Computed values

Crystal; Space group; System; Functional; Volume [Å³ per atom]; observed
Sc3Al2InN6; P-1; P-1 order with 43% unlike pairs; r2SCAN meta-GGA; 11; -
LaInO3; Imma; -; SevenNet-0+D3(BJ) (machine-learned potential); 14; LaInO3 (Pnma): volume 13.97 Å³/atom (295 K, diffraction)